With WC, we obtain for TiCrC2 (P4/mmm) (on the lattice of TiNbC2) a magnetic moment per atom of 0.41 μB per atom.
With rVV10, we obtain for copper difluoride (Pbca, No. 61) (remark: not the ground state) a magnetic moment per atom of 0.33 μB per atom.
With DFT (LDA), we obtain for CuAgCo (Imm2, No. 44) (at 6 GPa) a magnetic moment per atom of 0.52 μB per atom.
With DFT-r2SCAN, we obtain for V2TiHfO8 (Cmm2, No. 35) (+2% biaxial strain in the (010) plane) a magnetic moment per atom of 0.17 μB per atom.
Calculations on KEuSb3 (Fddd) with PBE+U yield a magnetic moment per atom of 0.00 μB per atom.
With DFT-PBEsol, we obtain for WTi (P4/mmm, No. 123) (remark: doubtful) a magnetic moment per atom of 0.07 μB per atom.
Calculations on MnSe (P63/mmc) (+3.6% biaxial strain in the (11-20) plane) with rSCAN (remark: not the ground state) yield a magnetic moment per atom of 2.37 μB per atom.
Calculations on Cr2CuScS4 (P4/mmm, No. 123) (at 2.5 GPa) with DFT (LDA) yield a magnetic moment per atom of 0.00 μB per atom.
Measurements on FeRh (Pm-3m) find a saturation moment per atom of 1.85 μB (CsCl-type, polycrystal, 52.0 at.% Rh; high-temperature ferromagnetic phase, extrapolated to 0 K, magnetization). With DFT-PBE, we obtain for B2 FeRh (Pm-3m) a magnetic moment per atom of 2.11 μB per atom.
Calculations on Co2K2Rb4O5 (C2/m, No. 12) with PBE+U yield a magnetic moment per atom of 0.00 μB per atom.
With LAK, we obtain for Pb2AsVO6 (Pmm2, No. 25) a magnetic moment per atom of 0.06 μB per atom.
With vdW-DF-cx, we obtain for Sn6Fe6Nb (P6/mmm, No. 191) a magnetic moment per atom of 1.03 μB per atom.
Calculations on CuCoHf4 (C2/m, No. 12) with DFT-PBE yield a magnetic moment per atom of 0.12 μB per atom.
Calculations on W2MnKO8 (P-1, No. 2) with DFT-r2SCAN yield a magnetic moment per atom of 0.00 μB per atom.
Calculations on Sr2GeReO6 (P-3m1, No. 164) with r2SCAN+rVV10 (remark: not the ground state) yield a magnetic moment per atom of 0.30 μB per atom.
With DFT-PBE, we obtain for cobaltous sulfate (Cmcm, No. 63) (spins alternating (001) planes) a magnetic moment per atom of 0.00 μB per atom.
With TASK, we obtain for MnNiP2S6 (C2) (-3.6% biaxial strain in the (001) plane) a magnetic moment per atom of 0.30 μB per atom.
With WC, we obtain for vanadium(IV) oxide (Fm-3m, No. 225) (at 6 GPa) a magnetic moment per atom of 0.33 μB per atom.
Calculations on KErH2 (P-3m1) (on the lattice of KLaH2) with DFT-PBEsol yield a magnetic moment per atom of 0.63 μB per atom.
In the lab, CoFe2O4 (inverse spinel, Fd-3m) at ambient pressure shows a saturation moment per atom of 0.529 μB (extrapolated to 0 K). With optB86b-vdW, we obtain for cobalt ferrite (Fd-3m, No. 227) (at 20 GPa) a magnetic moment per atom of 0.71 μB per atom.
With DFT-PBEsol, we obtain for Ru2ReSi (Fm-3m, No. 225) a magnetic moment per atom of 0.26 μB per atom.
With DFT-PBEsol, we obtain for Cu2TiSc (P4/mmm, No. 123) a magnetic moment per atom of 0.15 μB per atom.
Calculations on Co2Rb2As2O7 (Imm2, No. 44) with DFT-r2SCAN yield a magnetic moment per atom of 0.00 μB per atom.
With DFT (LDA), we obtain for Bi2Mn2Ba (I4/mmm, No. 139) (+1.2% biaxial strain in the (100) plane) a magnetic moment per atom of 0.00 μB per atom.
When Co2LaAs2 (I4/mmm) is measured, the net moment is 0.176 μB/atom (with 1.98 Co atoms per formula unit, at 10 K, from the magnetisation in a field, on a polycrystal). Calculations on Co2LaAs2 (I4/mmm, No. 139) (+3% biaxial strain in the (001) plane, other dimensions held) with DFT (LDA) yield a magnetic moment per atom of 0.32 μB per atom.
With DFT-PBEsol, we obtain for Sr2TiRuO6 (I4/m) a magnetic moment per atom of 0.20 μB per atom.
Experiment gives unstrained SrRuO3 (orthorhombic perovskite, Pnma) a saturation moment per atom of 0.28 μB. With DFT-r2SCAN, we obtain for tetragonal perovskite monostrontium ruthenate (I4/mcm, No. 140) (-2% biaxial strain in the (001) plane) a magnetic moment per atom of 0.40 μB per atom.
With DFT-PBEsol, we obtain for Sn3VS8 (P2/m, No. 10) (-1.6% uniaxial strain along [010]) a magnetic moment per atom of 0.06 μB per atom.
Calculations on Ni4Pt2RuMn (Pmm2, No. 25) with DFT-PBE yield a magnetic moment per atom of 0.99 μB per atom.
With PBE+D2, we obtain for FeCoNi2 (R-3m) a magnetic moment per atom of 1.38 μB per atom.
Calculations on CuNi2 (I4/mmm, No. 139) (+2% biaxial strain in the (001) plane) with TPSS yield a magnetic moment per atom of 0.32 μB per atom.
Calculations on Fe6Sr4O13 (Fmm2, No. 42) with DFT-r2SCAN yield a magnetic moment per atom of 0.00 μB per atom.